Ga₂SeS (P3m1, no. 156), +0.5% uniaxial strain along [1-100] / r2SCANh / calculated energy gap: 2.22 eV
NbWRu₆Si₄ (I4/mmm, no. 139) / optPBE-vdW / volume per atom: 13.7 Å³ per atom
tetragonal scheelite lutetium orthoniobate / MACE-MPA-0 (machine-learned potential) (remark: without LO-TO splitting) / top zone-centre optical mode: 774 cm^-1
Ti2IClBr4 (Pm) / r2SCAN+D3(BJ) / calculated energy gap: 0.46 eV
CsLiCdS₂ (P3m1, no. 156) / WC / reciprocal of the direction-averaged inverse hole effective mass: 0.669 m₀
WPtRh (P4/nmm, no. 129) / r2SCAN meta-GGA / volume per atom: 15.0 Å³ per atom
PbSc₂SnO₆ (R3, no. 146) / DFT (PBEsol) / calculated density: 6.575 g/cc / average nearest-neighbor distance: 2.095 Å / cell parameter a: 5.527 Å / length of lattice vector c: 14.66 Å / average of the 6 shortest interatomic distances from the Sc site: 2.132 Å
MnCoP₄ (P2/m, no. 10), on the lattice of MnRuP4 / DFT (PBEsol) / total magnetic moment per atom: 0.13 μ_B/atom
Cs₃HF₂ (P-3m1, no. 164) / DFT (PBEsol) / volume per atom: 27.6 Å³ per atom
In₅B₂PSb₆ (R3m, no. 160) / PET-OMat-S (machine-learned potential) / bulk modulus: 46 GPa
YScAsTe (R3m, no. 160) / DFT (PBEsol) (remark: without LO-TO splitting) / top zone-centre optical mode: 247 cm^-1
CsInRuH₆ (P312, no. 149) / DD-PBE0 / calculated energy gap: 3.99 eV
CsLaO2 (R3m) / DFT-LDA / heat of formation: -2.88 eV per atom
Al2CrN3 (C2/m), on the lattice of Sc2CrN3 / HSE06 hybrid DFT / maximum atom-resolved spin moment: 2.810 μ_B
MnFe₂Ge₃ (Cmmm, no. 65) / DFT (PBEsol) (remark: without LO-TO splitting) / top zone-centre optical mode: 336 cm^-1
Ag2Cu2TiTe4 (I-42m) / r2SCAN meta-GGA / calculated energy gap: 1.15 eV
MgNa₂SiSe₄ (I-42m, no. 121) / DFT (PBEsol) / heat of formation: -0.86 eV per atom
MnNi3Ga2 (P-3m1) / OFR2 / total magnetic moment per atom: 0.67 μ_B/atom
TaSi (P213) / SCAN / volume per atom: 15.6 Å³ per atom
CdZn₃Se₄ (P-4m2, no. 115) / HSE06 hybrid DFT / calculated energy gap: 2.01 eV [expt.: CdZn3Se4 (alloy, F-43m): band gap 2.46 eV (film, 15 K, photoluminescence)]
CdInGaSe2Te2 (C2) / DFT (PBEsol) / bulk modulus: 30 GPa
Ga₂AlSb₃ (I-4m2, no. 119) / DFT (PBEsol) / volume per atom: 28.7 Å³ per atom
Mo₂GaC MAX phase (P6₃/mmc, no. 194), +1% uniaxial strain along [1-100] / DFT-LDA / density of states N(E) averaged over approximately E_F ± 0.2 eV: 0.582 states/eV per atom
VMoSi₃Ge (Cm, no. 8), +3% biaxial strain in the (100) plane / r2SCAN meta-GGA / density of states N(E) averaged over approximately E_F ± 0.2 eV: 0.355 states/eV per atom / E_strain: 29.29 meV per atom / average of the two in-plane principal stresses (tension taken as positive): 11.01 GPa